First-principles data

We ran PBE on B2 ScRu [Pm-3m] and found that its volume is 16.6 Å3/atom. In the lab, it shows a volume of 16.43 Å³/atom (diffraction).
When LuIrIn [P-62m] is calculated with r²SCAN, the volume is 20.4 Å3/atom.